Calculated properties

IrRhAl$_{2}$ (space group P4/mmm, No. 123); LDA (remark: without LO-TO splitting); highest phonon wavenumber at q = 0 (without LO–TO splitting): 439 cm-1
Mg$_{3}$ZnO$_{4}$ (space group Cmmm, No. 65), (001) in-plane biaxial strain of +2.4%; PBEsol (remark: without LO-TO splitting); highest phonon wavenumber at q = 0 (without LO–TO splitting): 531 cm-1
rock-salt YSe, (001) biaxial strain, ε$_{∥}$ = -3%, ε$_{⊥}$ = 0; MACE-MPA-0 (machine-learned potential) (remark: without LO-TO splitting); highest phonon wavenumber at q = 0 (without LO–TO splitting): 210 cm-1
SiGe (space group P3m1, No. 156), (10$\bar{1}$0) in-plane biaxial strain of +1%; Tersoff (force field) (remark: without LO-TO splitting); highest phonon wavenumber at q = 0 (without LO–TO splitting): 498 cm-1; vs experiment: Si0.5Ge0.5 (diamond-type random alloy, Fd-3m): highest zone-centre phonon = 490 cm⁻¹ (film, 300 K, Raman scattering)
HfTiS4 (space group P2/m); CHGNet 0.3.0+D3(BJ) (machine-learned potential) (remark: without LO-TO splitting); highest phonon wavenumber at q = 0 (without LO–TO splitting): 328 cm-1
GeSe, sheet, biaxial in-plane strain ε = +2%; PBE (remark: without LO-TO splitting); highest phonon wavenumber at q = 0 (without LO–TO splitting): 236 cm-1
La$_{2}$NiZnSb$_{4}$ (space group P$\bar{4}$m2, No. 115); PET-OMat-S (machine-learned potential) (remark: without LO-TO splitting); highest phonon wavenumber at q = 0 (without LO–TO splitting): 175 cm-1
TiSi$_{2}$O$_{6}$ (space group C222, No. 21), (001) biaxial strain, ε$_{∥}$ = +1.5%, ε$_{⊥}$ = 0; PBEsol (remark: without LO-TO splitting); highest phonon wavenumber at q = 0 (without LO–TO splitting): 1109 cm-1
wurtzite CdSe, uniaxial [0001] strain of +3%, laterally clamped; PBE+D3 (remark: without LO-TO splitting); highest phonon wavenumber at q = 0 (without LO–TO splitting): 173 cm-1
In$_{2}$B$_{3}$N$_{5}$ (space group R3m, No. 160); PET-OMAD-S (machine-learned potential) (remark: without LO-TO splitting); highest phonon wavenumber at q = 0 (without LO–TO splitting): 1220 cm-1
GeSi$_{3}$ (space group P$\bar{4}$m2, No. 115), (100) in-plane biaxial strain of +2%; PBEsol (remark: without LO-TO splitting); highest phonon wavenumber at q = 0 (without LO–TO splitting): 476 cm-1; vs experiment: Si0.75Ge0.25 (diamond-type random alloy, Fd-3m): highest zone-centre phonon = 502 cm⁻¹ (film, 300 K, Raman scattering)
GeCO$_{4}$ (space group C2, No. 5); MACE-MPA-0+D3(BJ) (machine-learned potential) (remark: without LO-TO splitting); highest phonon wavenumber at q = 0 (without LO–TO splitting): 1757 cm-1
FeCoC2O6 (space group R-3); SevenNet-l3i5 (machine-learned potential) (remark: without LO-TO splitting); highest phonon wavenumber at q = 0 (without LO–TO splitting): 1285 cm-1
IrSi$_{2}$ (space group Fm$\bar{3}$m, No. 225), uniaxial strain ε = +2.4% along [001]; optB88-vdW (remark: without LO-TO splitting); highest phonon wavenumber at q = 0 (without LO–TO splitting): 304 cm-1
SnSiO$_{3}$ (space group Pm$\bar{3}$m, No. 221); PBEsol (remark: without LO-TO splitting); highest phonon wavenumber at q = 0 (without LO–TO splitting): 593 cm-1
LiSbBr$_{4}$ (space group R$\bar{3}$m, No. 166); vdW-DF-C09 (remark: without LO-TO splitting); highest phonon wavenumber at q = 0 (without LO–TO splitting): 258 cm-1
wurtzite BP; BLYP (remark: without LO-TO splitting); highest phonon wavenumber at q = 0 (without LO–TO splitting): 771 cm-1; vs experiment: BP (zinc blende, F-43m): highest zone-centre phonon = 794 cm⁻¹ (300 K, Raman scattering)
FeNiF$_{4}$ (space group Cmmm, No. 65); SevenNet-0 (machine-learned potential) (remark: without LO-TO splitting); highest phonon wavenumber at q = 0 (without LO–TO splitting): 488 cm-1
In2AlSb3 (space group I-4m2); PBE (remark: without LO-TO splitting); highest phonon wavenumber at q = 0 (without LO–TO splitting): 295 cm-1
ZnSO$_{4}$ (space group F$\bar{4}$3m, No. 216); PET-OMat-S (machine-learned potential) (remark: without LO-TO splitting); highest phonon wavenumber at q = 0 (without LO–TO splitting): 1112 cm-1
SnGe2TiO8 (space group Cmm2); rigid-ion Morse (force field) (remark: without LO-TO splitting); highest phonon wavenumber at q = 0 (without LO–TO splitting): 927 cm-1
Pb$_{2}$HfSnO$_{6}$ (space group Pmm2, No. 25); MACE-MPA-0 (machine-learned potential) (remark: without LO-TO splitting); highest phonon wavenumber at q = 0 (without LO–TO splitting): 678 cm-1
β-NiAl; PBEsol (remark: without LO-TO splitting); highest phonon wavenumber at q = 0 (without LO–TO splitting): 304 cm-1
ScInAl2S6 (space group R3); MACE-MPA-0 (machine-learned potential) (remark: without LO-TO splitting); highest phonon wavenumber at q = 0 (without LO–TO splitting): 332 cm-1
TaSTe (space group R3m, No. 160), with the lattice vectors of MoSTe; PBE+D3(BJ) (remark: without LO-TO splitting); highest phonon wavenumber at q = 0 (without LO–TO splitting): 358 cm-1
In$_{2}$SeS (space group R3m, No. 160), at 2 GPa; PBE+D3(BJ) (remark: without LO-TO splitting); highest phonon wavenumber at q = 0 (without LO–TO splitting): 273 cm-1
HfOS (space group P2$_{1}$3, No. 198); PET-MAD-S 1.6 (machine-learned potential) (remark: without LO-TO splitting); highest phonon wavenumber at q = 0 (without LO–TO splitting): 601 cm-1
Ba$_{2}$ZrTiO$_{6}$ (space group Fm$\bar{3}$m, No. 225); PET-OMat-S+D3(BJ) (machine-learned potential) (remark: without LO-TO splitting); highest phonon wavenumber at q = 0 (without LO–TO splitting): 765 cm-1
Na$_{4}$SSe (space group P4/mmm, No. 123), (001) in-plane biaxial strain of -1%; PBEsol (remark: without LO-TO splitting); highest phonon wavenumber at q = 0 (without LO–TO splitting): 241 cm-1
GdGaO$_{3}$ (space group R$\bar{3}$c, No. 167); SevenNet-0 (machine-learned potential) (remark: without LO-TO splitting); highest phonon wavenumber at q = 0 (without LO–TO splitting): 660 cm-1
GaY$_{5}$N$_{6}$ (space group Amm2, No. 38); PET-MAD-S 1.6 (machine-learned potential) (remark: without LO-TO splitting); highest phonon wavenumber at q = 0 (without LO–TO splitting): 666 cm-1
Sc2InGaO6 (space group R3); MACE-MPA-0 (machine-learned potential) (remark: without LO-TO splitting); highest phonon wavenumber at q = 0 (without LO–TO splitting): 612 cm-1